With r2SCAN+D3(BJ), we obtain for SnTiS4 (P-3m1) a lattice constant a of 3.547 Å and a c of 11.62 Å. Calculations on substitutional P on the Si site (site 4 of 5) in SiC (P3m1) (5% P) with DFT (PBE) yield a lattice constant a of 3.092 Å, a c of 12.61 Å, a ⟨d_NN⟩ (dopant site, 4-fold coordination) of 1.841 Å and a change in cell volume per atom of -0.566 %. Calculations on substitutional H on the O site (1-fold site) in Zn4SnSiO8 (F-43m) (1 in 32) with r2SCAN meta-GGA yield a lattice constant a of 8.453 Å, an average distance from the impurity site to its closest neighbour of 1.496 Å and a change in cell volume per atom of 1.471 %. Calculations on SnGe3Se2Te2 (Pm) with rVV10 yield a lattice constant a of 4.578 Å, a b of 4.194 Å and a c of 11.92 Å. With r2SCAN meta-GGA, we obtain for ZnHgSTe (P3m1) a lattice constant a of 4.257 Å, a c of 6.945 Å, a ρ_calc of 6.483 g/cm3, a nearest-neighbor distance averaged over all atoms of 2.470 Å and a closest atom–atom distance of 2.318 Å. Calculations on substitutional Se on the Sb site (site 1 of 2) in Al3As2Sb (P3m1) (25% Se) with DFT (PBE) yield a lattice constant a of 4.172 Å, a c of 20.16 Å, a ⟨d_NN⟩ (dopant site, 4-fold coordination) of 2.505 Å and a change in cell volume per atom of -1.439 %. With DFT (PBEsol), we obtain for Se substituting for N (site 1 of 4) in Ga3AlN4 (P3m1) (1 in 16) a lattice constant a of 3.214 Å, a c of 10.51 Å, a ⟨d_NN⟩ (dopant site, 4-fold coordination) of 2.333 Å and a change in cell volume per atom of 5.496 %. With DFT (PBE), we obtain for As substituting for Si in β-tin Si (I41/amd) (1 in 32) a lattice constant a of 4.806 Å, a c of 2.685 Å, a ⟨d_NN⟩ (dopant site, 6-fold coordination) of 2.642 Å and a change in cell volume per atom of 1.045 %. Calculations on N substituting for C (site 1 of 2) in Zr5Al2C3 (R-3m) (1 in 9) with r2SCAN meta-GGA yield a lattice constant a of 3.322 Å, a c of 51.62 Å, a ⟨d_NN⟩ (dopant site, 6-fold coordination) of 2.309 Å and a change in cell volume per atom of -0.676 %. With DFT (PBEsol), we obtain for YScIn2N4 (Pm) a lattice constant a of 5.700 Å, a b of 3.324 Å, a c of 10.85 Å and an angle between the a and c axes of the conventional cell of 99.50 deg. With DFT (PBEsol), we obtain for substitutional Au on the Ni site in half-Heusler LuNiBi (F-43m) (25% Au) a lattice constant a of 6.429 Å, a ⟨d_NN⟩ (dopant site, 8-fold coordination) of 2.861 Å and a change in cell volume per atom of 5.726 %. Calculations on substitutional Sb on the Ge site in SnGeSi6 (P-42m) (1 in 4) with DFT (PBE) yield a lattice constant a of 5.654 Å, a c of 5.710 Å, a ⟨d_NN⟩ (dopant site, 4-fold coordination) of 2.621 Å and a change in cell volume per atom of 1.102 %. Calculations on a 2D form of PAsO4 with DFT (PBE) yield a lattice constant a of 5.147 Å, a b of 7.507 Å and a thickness between the outermost atoms of 4.865 Å. With DFT (PBE), we obtain for Cu4Zn (I4/m) a lattice constant a of 5.800 Å, a c of 3.686 Å, a ρ_calc of 8.561 g/cm3, a nearest-neighbor distance averaged over all atoms of 2.575 Å and a closest atom–atom distance of 2.571 Å. Calculations on Zn substituting for In (site 1 of 3) in Au2In3Sb (R3m) (1 in 12) with DFT (PBEsol) yield a lattice constant a of 4.611 Å, a c of 23.04 Å, a ⟨d_NN⟩ (dopant site, 10-fold coordination) of 3.059 Å and a change in cell volume per atom of -1.491 %. With DFT (PBE), we obtain for Pb substituting for In in zinc-blende InSb (F-43m) (1 in 16) a lattice constant a of 6.667 Å, a ⟨d_NN⟩ (dopant site, 4-fold coordination) of 2.982 Å and a change in cell volume per atom of 1.253 %. Calculations on Zn substituting for Al (4-fold site) in SrAl4 (I4/mmm) (1 in 20) with DFT (PBEsol) yield a lattice constant a of 4.391 Å, a c of 11.21 Å, a ⟨d_NN⟩ (dopant site, 4-fold coordination) of 2.609 Å and a change in cell volume per atom of -0.802 %. Calculations on substitutional Te on the P site in Na3AlP2 (Ibam) (12.5% Te) with r2SCAN meta-GGA yield a lattice constant a of 6.844 Å, a b of 13.39 Å, a c of 6.106 Å, a ⟨d_NN⟩ (dopant site, 2-fold coordination) of 2.840 Å and a change in cell volume per atom of 5.244 %. With r2SCAN+D3(BJ), we obtain for P substituting for Se (site 2 of 2) in W2SSe2Te (P3m1) (25% P) a lattice constant a of 3.315 Å, a c of 13.00 Å, a ⟨d_NN⟩ (dopant site, 3-fold coordination) of 2.381 Å and a change in cell volume per atom of -1.426 %. With DFT (PBE), we obtain for K3SbSe4 (R3c) a lattice constant a of 11.76 Å and a c of 13.62 Å. Experiment gives it a = 11.375, c = 13.596 Å (diffraction). Calculations on TiPtSi2 (Pmn21) with DFT (PBEsol) yield a lattice constant a of 4.022 Å, a b of 5.560 Å, a c of 5.069 Å, a ρ_calc of 8.765 g/cm3, a nearest-neighbor distance averaged over all atoms of 2.542 Å and a closest atom–atom distance of 2.522 Å. With rVV10, we obtain for V substituting for Ta in TaWO4 (P-6m2) (1 in 4) a lattice constant a of 2.904 Å, a c of 9.810 Å, a ⟨d_NN⟩ (dopant site, 6-fold coordination) of 2.026 Å and a change in cell volume per atom of -1.798 %. With DFT (PBEsol), we obtain for beta-MnO2 a lattice constant a of 4.376 Å and a c of 2.831 Å. In experiments on it, a = 4.44 Å (polianite). Calculations on a (100) film of HgIn2 (about 9 Å thick) with DFT (PBEsol) yield a lattice constant a of 3.420 Å, a b of 12.59 Å, a nearest-neighbor distance averaged over all atoms of 3.139 Å and a thickness between the outermost atoms of 6.917 Å. Calculations on TiNbSi4 (F222) with DFT (PBEsol) yield a lattice constant a of 4.783 Å, a b of 8.258 Å, a c of 8.567 Å, a ρ_calc of 4.968 g/cm3, a nearest-neighbor distance averaged over all atoms of 2.533 Å and a closest atom–atom distance of 2.517 Å. With r2SCAN meta-GGA, we obtain for substitutional Ta on the Nb site (site 1 of 5) in NbSiC2 (Pm) (20% Ta) a lattice constant a of 5.936 Å, a b of 3.207 Å, a c of 12.61 Å, a ⟨d_NN⟩ (dopant site, 5-fold coordination) of 2.151 Å and a change in cell volume per atom of -0.117 %. With DFT (PBEsol), we obtain for substitutional Cu on the Zr site in HfZrO4 (Pc) (1 in 4) a lattice constant a of 5.092 Å, a b of 5.132 Å, a c of 5.274 Å, a ⟨d_NN⟩ (dopant site, 7-fold coordination) of 2.134 Å and a change in cell volume per atom of -1.141 %. With PBE+D3(BJ), we obtain for substitutional P on the Se site (site 4 of 4) in HfZrSe4 (P-3m1) (1 in 24) a lattice constant a of 3.718 Å, a c of 23.92 Å, a ⟨d_NN⟩ (dopant site, 3-fold coordination) of 2.538 Å and a change in cell volume per atom of -1.688 %. With DFT (PBE), we obtain for Ru2IrAg (Pmmm) a lattice constant a of 2.715 Å, a b of 3.899 Å and a c of 5.642 Å. With DFT (PBEsol), we obtain for Hf2ZrTiO8 (Pm) a lattice constant a of 5.336 Å, a b of 3.401 Å and a c of 7.576 Å. Calculations on zinc-blende BeTe with DFT (PBEsol) yield a lattice constant a of 5.607 Å, a ρ_calc of 5.147 g/cm3, a nearest-neighbor distance averaged over all atoms of 2.428 Å and a closest atom–atom distance of 2.428 Å. Experimentally, it has a = 5.626 Å (sphalerite, 298 K) and a density of 5.09 g/cm³. Calculations on substitutional N on the O site (next to 1 Nb and 1 Ta) in TaNbO5 (P2_1/m) (1 in 20) with DFT (PBE) yield a lattice constant a of 3.948 Å, a b of 3.850 Å, a c of 13.15 Å, a ⟨d_NN⟩ (dopant site, 2-fold coordination) of 1.951 Å and a change in cell volume per atom of 0.372 %.